Simulation summary

We ran DFT-PBE on ordered Cd0.5Zn0.5O in Cm (-2% biaxial strain in the (001) plane) and found that its a is 12.39 Å, its b lattice parameter is 3.375 Å, its unit-cell edge length c is 8.462 Å, its mass per unit volume is 6.079 g/cc, its mean NN distance is 2.061 Å and its shortest Cd–X distance (X in the first shell) is 2.162 Å.

We ran DFT-PBE on Ba3NP in Pm-3m and found that its calculated band gap Eg is 0.00 eV.

We ran RPBE on ordered Sn0.5Ge0.25Si0.25 in R3m (remark: without LO-TO splitting) and found that its highest phonon wavenumber at q = 0 (without LO–TO splitting) is 318 1/cm.

We ran SevenNet-l3i5 (machine-learned potential) on Sn2LaCaO6 in R32 and found that its volume is 14.2 Å³/atom.

When ReSnSe4 in P-3m1 (at 2 GPa) is calculated with rev-vdW-DF2, the calculated band gap Eg is 0.00 eV.

We ran GFN1-xTB (tight binding) on a 2D form of WSSe and found that its calculated minimum direct energy gap is 2.101 eV.

We ran HSE06@PBE on CaCN2 in R-3m (+4.5% shear strain between [0001] and [1-100]) and found that its calculated minimum direct energy gap is 5.508 eV.

When Rb2GeS3 in C2/m (+1.5% biaxial strain in the (001) plane) is calculated with DFT-PBEsol, the a is 13.64 Å, the b lattice parameter is 6.934 Å, the unit-cell edge length c is 9.631 Å, the mass per unit volume is 3.066 g/cc, the mean NN distance is 2.574 Å and the shortest Ge–X distance (X in the first shell) is 2.172 Å.

When Ti2SiO in Cmmm is calculated with MACE-MPA-0 (machine-learned potential) (remark: doubtful: it relaxed to a cell whose proportions differ from the given one's by over 8%), the formation energy is -1.17 eV atom⁻¹.

When ordered MoS0.25SeTe0.75 in P3m1 (+3% biaxial strain in the (0001) plane, other dimensions held) is calculated with r2SCAN+rVV10, the calculated band gap Eg is 0.00 eV.

When HAlO2 in Pa-3 (+2.4% uniaxial strain along [001], other dimensions held) is calculated with DFT-r2SCAN, the mean NN distance is 1.375 Å, the shortest O–X distance (X in the first shell) is 1.184 Å and the maximum distance from O to its first-shell neighbors is 1.184 Å.

When ReO3-type WO3 (+0.75% biaxial strain in the (110) plane) is calculated with rVV10, the lowest q = 0 optical phonon frequency ν_opt (minus sign if imaginary) is -292.4 1/cm.

When Ba2ZrPbO6 in P4/mmm is calculated with SevenNet-l3i5 (machine-learned potential), the volume is 15.9 Å³/atom.

When PbGe2C3 in P3m1 (on the lattice of PbSi2C3) is calculated with DFT-HSE06 (remark: doubtful: the pseudopotential, basis or grid may have caused an error), the calculated band gap Eg is 1.59 eV.

When Ru11Co in Pmm2 is calculated with DFT-PBE, the magnetic moment per atom is 0.07 μB/atom.

When Mo7Ta in P2/m is calculated with DFT-PBE, the mass per unit volume is 11.04 g/cc, the mean NN distance is 2.727 Å, the a is 2.763 Å, the b lattice parameter is 8.969 Å, the unit-cell edge length c is 5.258 Å and the angle between the a and c axes of the conventional cell is 100.0 deg.

We ran DFT-r2SCAN on K3ClI2 in P-3m1 (-2.4% biaxial strain in the (11-20) plane) and found that its a is 4.755 Å, its unit-cell edge length c is 11.57 Å, its mass per unit volume is 2.917 g/cc, its mean NN distance is 3.286 Å, its shortest K–X distance (X in the first shell) is 3.141 Å and its maximum distance from K to its first-shell neighbors is 3.494 Å.

Experimentally, TiLaKO4 (P4/nmm) has a band gap of 4.09 eV (powder). When Ruddlesden–Popper TiLaKO4 is calculated with DFT-HSE06, the calculated minimum direct energy gap is 4.263 eV.

We ran PET-OMat-S (machine-learned potential) on NbSiC2 in P3m1 (-0.8% biaxial strain in the (0001) plane) and found that its volume is 12.3 Å³/atom.

When Cu2ScGaO4 in P-3m1 is calculated with SevenNet-0+D3(BJ) (machine-learned potential), the volume is 11.9 Å³/atom.

When Zr4IrCu3 in P4/mmm is calculated with DFT-PBEsol, the electronic DOS in a window of about ±0.2 eV centered on the Fermi energy is 0.973 states/eV per atom.

When AlRh in P3m1 is calculated with PET-OMat-S (machine-learned potential), the volume is 14.4 Å³/atom.

We ran DFT-PBE on SnAl in P3m1 and found that its electronic DOS in a window of about ±0.2 eV centered on the Fermi energy is 0.508 states/eV per atom.

In the lab, unstrained Co9S8 (Fm-3m) shows a volume of 14.39 Å³/atom (diffraction). When Co9S8 in Fm-3m (-1.5% biaxial strain in the (110) plane) is calculated with DFT-r2SCAN, the volume is 13.2 Å³/atom.

When β-Ge3N4 in P63/m (+1% biaxial strain in the (0001) plane) is calculated with HSE06@PBE, the calculated minimum direct energy gap is 2.891 eV.

When SiSe2 in I-42d is calculated with DFT-PBE, the VRH shear modulus G is 14.34 GPa, the isotropic Young's modulus in the Voigt–Reuss–Hill (VRH) scheme is 34.49 GPa, the elastic modulus C11 is 38.74 GPa, the elastic modulus C12 is -1.58 GPa and the elastic modulus C13 is 17.77 GPa.

When trigonal Te in P3121 (+1.5% uniaxial strain along [11-20], other dimensions held) is calculated with DFT (LDA), the lowest q = 0 optical phonon frequency ν_opt (minus sign if imaginary) is 78.79 1/cm.

We ran PET-OMAD-S+D3(BJ) (machine-learned potential) on SrC2-II in C2/c and found that its lowest q = 0 optical phonon frequency ν_opt (minus sign if imaginary) is 68.77 1/cm.

We ran PW91 on pyrophanite (TiMnO3) (+1% uniaxial strain along [0001]) and found that its magnetic moment per atom is 0.00 μB/atom.

When CoPd2NiGe4 in Pm is calculated with DFT (LDA), the a is 5.503 Å, the b lattice parameter is 3.397 Å, the unit-cell edge length c is 5.998 Å, the mass per unit volume is 9.196 g/cc, the mean NN distance is 2.371 Å and the angle between the a and c axes of the conventional cell is 90.15 deg.

We ran PET-OMAD-S (machine-learned potential) on NbNaO3 in R3c and found that its VRH shear modulus G is 52.71 GPa, its isotropic Young's modulus in the Voigt–Reuss–Hill (VRH) scheme is 136.5 GPa, its elastic modulus C11 is 204.1 GPa, its elastic modulus C12 is 72.60 GPa, its elastic modulus C13 is 64.01 GPa and its elastic modulus C33 is 188.7 GPa.

We ran PBE+D3(BJ) on Bi8Te9 in R-3m (+1.5% biaxial strain in the (0001) plane) and found that its calculated band gap Eg is 0.00 eV.